Calculated properties

PBEsol gives AlInN2 (No. 156) (at 20 GPa) (remark: without LO-TO splitting) a highest optical phonon frequency at Γ of 815 cm^-1.

PET-MAD-S 1.6 (machine-learned potential) predicts that Ga3NAsSb (No. 156) (remark: without LO-TO splitting) has a highest optical phonon frequency at Γ of 617 cm^-1.

LDA gives In2NAs (No. 156) (on the lattice of In2NP) (remark: without LO-TO splitting) a highest optical phonon frequency at Γ of 517 cm^-1.

PBE predicts that galena (PbS) (Fm-3m) (remark: without LO-TO splitting) has a highest optical phonon frequency at Γ of 36 cm^-1. Experiment gives it a highest zone-centre phonon of 65.04 cm⁻¹ (300 K, zone-centre TO phonon).

PBEsol predicts that ScBaGeH (No. 187) (remark: without LO-TO splitting) has a highest optical phonon frequency at Γ of 738 cm^-1.

MACE-MPA-0 (machine-learned potential) predicts that InGaYN3 (No. 156) (remark: without LO-TO splitting) has a highest optical phonon frequency at Γ of 516 cm^-1.

PET-MAD-S 1.6 (machine-learned potential) gives Cd3SSeTe (No. 156) (remark: without LO-TO splitting) a highest optical phonon frequency at Γ of 264 cm^-1.

PBEsol gives AlGa2InP4 (No. 115) (+4.5% uniaxial strain along [001]) (remark: without LO-TO splitting) a highest optical phonon frequency at Γ of 437 cm^-1.

MACE-MPA-0 (machine-learned potential) gives NiMoTi2 (No. 123) (remark: without LO-TO splitting) a highest optical phonon frequency at Γ of 277 cm^-1.

GFN1-xTB (tight binding) gives WMoS2Se2 (P3m1) (+4.5% biaxial strain in the (0001) plane) (remark: without LO-TO splitting) a highest optical phonon frequency at Γ of 392 cm^-1.

PET-OMAD-S+D3(BJ) (machine-learned potential) predicts that AlGaInP3 (No. 8) (remark: without LO-TO splitting) has a highest optical phonon frequency at Γ of 434 cm^-1.

bond-order (force field) predicts that zinc-blende GaAs (F-43m) (+2% uniaxial strain along [111], other dimensions held) (remark: without LO-TO splitting) has a highest optical phonon frequency at Γ of 299 cm^-1. Measurements on unstrained GaAs (F-43m) find a highest zone-centre phonon of 267.5 cm⁻¹ (zone-centre TO phonon).